When H₂Mo (space group Fm-3m) is calculated with r²SCAN, the density is 7.67 g/cm³, the energy above competing phases is 74 meV/atom, the cohesive energy is 3.35 eV/atom and the states at Fermi level is 0.38 per eV per atom.

We ran r²SCAN on Au₄CaZn₂ (space group I4/mmm) and found that its magnetic moment is 0.0 μB per atom.

When Be₃Te₄Zn (space group I-42m) is calculated with DD-r²SCANH with spin-orbit coupling, the excess of the least direct gap over the band gap by DD-r2SCANH is 0.00 eV.

When the (001) surface of Zr3CuSi3As3 (space group P4/nmm) is calculated with r²SCAN, the surface energy is 0.8 J/m².

When CdIn3Sn2 (space group P4/mmm) is calculated with r²SCAN, the density is 7.36 g/cm³, the cohesive energy is 2.36 eV/atom and the states at Fermi level is 0.44 per eV per atom.

When CaCo2O4 (space group Pnma) is calculated with r²SCAN, the electronic permittivity by r2SCAN is 7.49.

When sulvanite-type Cu₃Te₄V (temperature: 300, bands: hse06, carriers: electrons, doping: 19) is calculated with strained cells' stresses (r²SCAN+rVV10), the longitudinal modulus, as AMSET was given it is 67 GPa.

When Na3AgCu4O8 (space group C2/m) is calculated with r²SCAN+U, for its lowest face, the surface energy is 0.36 J/m² and the work function is 5.38 eV.

We ran r²SCAN, intrinsic part, bands filled at 300 K on GeIrPd₆ (space group Fm-3m) and found that its spin Hall conductivity in r2SCAN is 441 ħ/e S/cm and its spin Hall conductivity in r2SCAN with the spin along its own flow is 0 ħ/e S/cm.

We ran PBEsol+U on CoCsS₃Y (space group Cmcm) and found that its highest vibration at Γ, without the longitudinal shift is 330 cm⁻¹, its frequency of the strongest infrared line is 209 cm⁻¹, its share of the strongest infrared line in the strength of all is 31 %, its strength of the strongest infrared line is 640 km/mol per formula unit and its strength per volume of all the infrared lines is 13.07 km/mol per Å³.

When O₆ScY₃ (space group R-3) is calculated with r²SCAN, the density is 4.80 g/cm³, the energy above competing phases is -5 meV/atom and the cohesive energy is 7.22 eV/atom.

We ran r²SCAN on GeScTe₃ (space group R-3) and found that its volume is 33 Å³ per atom.

When LiMo₃O₈Sc (space group P6₃mc) is calculated with r²SCAN+U, the volume is 11 Å³ per atom.

When MgNiO₂ (space group I4₁/amd) is calculated with r²SCAN+U, the free path beyond which half of the heat is carried at 300 K by the Boltzmann equation in r2SCAN+U is 405.3 nm and the share of the heat-carrying phonons' scattering that is by four-phonon collisions at 300 K by the Boltzmann equation in r2SCAN+U is 6.3 %.

We ran r²SCAN+rVV10 on BaZnSiS4 (space group Ama2) and found that its theoretical band gap is 3.2 eV.

We ran r²SCAN+U on CuNaO₂ (space group Pnnm) and found that its magnetic moment is 0.0 μB per atom.

We ran r²SCAN on apatite-type O₁₂Pb₃Si₃Y₂ and found that its magnetic moment is 0.0 μB per atom.

When calcite-type BGaO₃ is calculated with HSE, the theoretical band gap is 6.2 eV.

When K7Ba5Cu7O12 (space group Cm) (temperature: 300) is calculated with HSE, the lattice thermal conductivity in its best direction at 300 K by the Boltzmann equation in HSE06 is 1.45 W/(m K), the mean lattice thermal conductivity with one isotope of each element at 300 K by the Boltzmann equation in HSE06 is 1.37 W/(m K), the share of the heat-carrying phonons' scattering that is by four-phonon collisions at 300 K by the Boltzmann equation in HSE06 is 10.5 %, the free path beyond which half of the heat is carried at 300 K by the Boltzmann equation in HSE06 is 47.3 nm, the lattice thermal conductivity along a at 300 K by the Boltzmann equation in HSE06 is 1.31 W/(m K) and the lattice thermal conductivity along b at 300 K by the Boltzmann equation in HSE06 is 1.34 W/(m K).

When MnB4 (space group Immm) is calculated with r²SCAN, the bulk modulus is 284 GPa. As measured, MnB4 (monoclinic, Peierls-distorted, P21/c) has a bulk modulus of 254 GPa (synchrotron powder X-ray diffraction in diamond anvil cell).

When Ga₄La₃O₁₂Y (space group R3c) is calculated with r²SCAN, the density is 6.97 g/cm³, the energy above competing phases is 37 meV/atom and the cohesive energy is 6.02 eV/atom.

When CaMgO₄ (space group P2₁/c) is calculated with HSE, the theoretical band gap is 5.8 eV.

When the (110) surface of Tl4Al3Ge3O12F (space group P-43n) is calculated with r²SCAN, the surface energy is 1.0 J/m².

We ran r²SCAN+rVV10 on AsIn₂Pb₂ (space group P-4m2) and found that its formation energy is 0.1 eV per atom.